Within DFT (r2SCAN), LaZn<sub>2</sub>As<sub>2</sub> (space group P-3m1) is found to have a net magnetic moment of 0.00 μB/atom.
Within PBEsol+DMFT at 1200 K with a fixed double counting, paramagnetic, YCo<sub>5</sub> (space group P6/mmm) (double counting: fixed, kelvin: 1200) is found to have a paramagnet's gap by DMFT of 0.0 eV, a mass enhancement by DMFT of 2.04, an electronic heat capacity coefficient γ by DMFT, per formula unit of 79.7 mJ/(mol K²), a paramagnet's largest lasting local moment along one axis by DMFT of 0.98 μB and a largest instantaneous local moment along one axis by DMFT of 1.61 μB.
Within DFT (PBE), CsKPb<sub>2</sub>F<sub>6</sub> (space group Fm-3m) is found to have a calculated least direct gap of 3.04 eV.
BaMgO2 (space group I-42d) was studied in HSEsol, where its calculated band gap equals 5.03 eV.
Within DFT (r2SCAN), Cu<sub>3</sub>PO<sub>4</sub> (space group Pmn2<sub>1</sub>) is found to have a volume of 11.5 Å³/atom.
NdNi4B (space group #191) was studied in DFT (PBE), where its density equals 8.32 g/cm³, its energy above competing phases equals -25 meV/atom and its states at Fermi level equals 0.40 per eV per atom.
Tl<sub>3</sub>CoCl<sub>5</sub> (space group I4/mcm) was studied in PBEsol, on the structure from r2SCAN+U, where its electronic permittivity in PBEsol equals 4.75.
Ni<sub>3</sub>Ga (space group P6<sub>3</sub>/mmc) was studied in r2SCAN+rVV10, where its volume equals 11.0 Å³/atom.
Within hybrid DFT (HSE06), CaAlBO4 (space group I-4) is found to have a volume of 11.1 Å³/atom. Measurements on CaAlBO4 (Ccc2) find a volume of 12.89 Å³/atom (diffraction).
Y2MgNi2 (space group P4/mbm) was studied in DFT (r2SCAN), where its volume equals 20.2 Å³/atom.
Within hybrid DFT (HSE06), Mg<sub>2</sub>Hf<sub>5</sub>O<sub>12</sub> (space group P1) is found to have a calculated band gap of 6.12 eV.
KLuGeS<sub>4</sub> (space group P2<sub>1</sub>) was studied in DFT (r2SCAN), where its calculated band gap equals 2.92 eV.
LiBiTe<sub>2</sub> (space group P6<sub>3</sub>mc) was studied in r2SCAN+rVV10, where its volume equals 29.3 Å³/atom.
LiBiCuO<sub>4</sub> (space group Imma) was studied in hybrid DFT (HSE06), where its calculated band gap equals 1.82 eV.
CaV<sub>2</sub>O<sub>5</sub> (space group Cmcm) was studied in r2SCAN+rVV10, where its largest atomic moment equals 0.69 μB, its magnetisation equals 0.00 T and its lead of parallel spins over the best other order equals -9 meV per magnetic atom.
Within DFT (r2SCAN), KSnBi (space group P6<sub>3</sub>mc) is found to have a net magnetic moment of 0.00 μB/atom.